Q: What does the study of doping limits (r2SCAN, against HSE06's band edges) give for the aluminum germanide Al6Ge5 [R-3c, rhombohedral]?
A: The n-type doping limit below the CBM is 0.10 eV, the lowest Fermi level attainable by p-type doping, referenced to the VBM is -0.27 eV and the max(n-type doping limit below CBM, p-type doping limit above VBM) is 0.10 eV.

Task: estimate the r2SCAN+rVV10, without spin-orbit coupling, averaged at 300 K, over all directions result for Al2SbP [I-42d, tetragonal].
Answer: average hole effective mass 0.59 m_e

Task: estimate the r²SCAN result for MgZr2In5 [Pbam].
Answer: shear modulus μ 40 GPa and modulus of elasticity in tension 103 GPa

Task: estimate the HSE result for strontium orthoborate [R-3c, rhombohedral].
Answer: calculated lowest direct bandgap 6.32 eV

Q: What does DD-r2SCANH with spin-orbit coupling give for AlAsO3 [R-3]?
A: The calculated band gap E_g is 6.5 eV.

Q: What does r²SCAN give for MnAu [P4/mmm]?
A: The largest site-resolved magnetic moment is 4.20 μB, the magnetisation μ_0M is 0.00 T, the abs(P(E_F)) is 0.00 % and the min(E_non-FM) − E_FM is -115 meV per magnetic atom.
Experimentally, it has an ordered moment of 4.6 μB (CsCl type, tetragonally distorted at room temperature, for Mn, extrapolated to 0 K).

Q: What does r²SCAN give for the thallium strontium oxide Tl2SrO4 [Pnma, orthorhombic]?
A: The atomic volume is 15 Å3/atom.
Experimentally, it has a volume of 14.27 Å³/atom (diffraction).

Q: What does r2SCANh give for the strontium yttrium oxide SrY2O [R-3m, rhombohedral]?
A: The largest site-resolved magnetic moment is 0.14 μB and the magnetisation μ_0M is 0.00 T.

Q: What does HSE give for BaCu2GeTe4 [Ama2]?
A: The calculated band gap E_g is 0.4 eV.

Task: estimate the r2SCANh result for SnTe8Se7O32 [P1, triclinic].
Answer: calculated lowest direct bandgap 4.19 eV, calculated E_g^SOC 4.08 eV, calculated density 4.76 g/cm^3 and energy relative to competing phases 31 meV atom⁻¹

Task: estimate the r2SCAN+rVV10 result for TiP2Se6 [R3, rhombohedral].
Answer: exfoliation energy per unit area 15.7 meV/Å² and exfoliation energy E_exf (dispersion term omitted) 3.1 meV/Å²

Q: What does r²SCAN give for the (101) surface of La2Ni9Al [Cmmm]?
A: The surface formation energy is 1.8 J/m^2.

Q: What does r²SCAN give for SrBiO3 [P21/c]?
A: The shear modulus μ is 56 GPa and the modulus of elasticity in tension is 145 GPa.

Task: estimate the r²SCAN result for the titanium niobium carbide Ti2NbC2 [C2/m, monoclinic].
Answer: calculated density 5.72 g/cm^3, energy relative to competing phases 55 meV atom⁻¹, energy of cohesion 6.99 eV per atom and total density of states (TDOS) at E_F 0.39 per eV per atom

Q: What does HSE give for RbIn3S5 [P2/m]?
A: The calculated band gap E_g is 2.1 eV.

Task: estimate the r²SCAN result for the (101) surface of RuZn16Sn15As24N8 [P1].
Answer: surface formation energy 0.7 J/m^2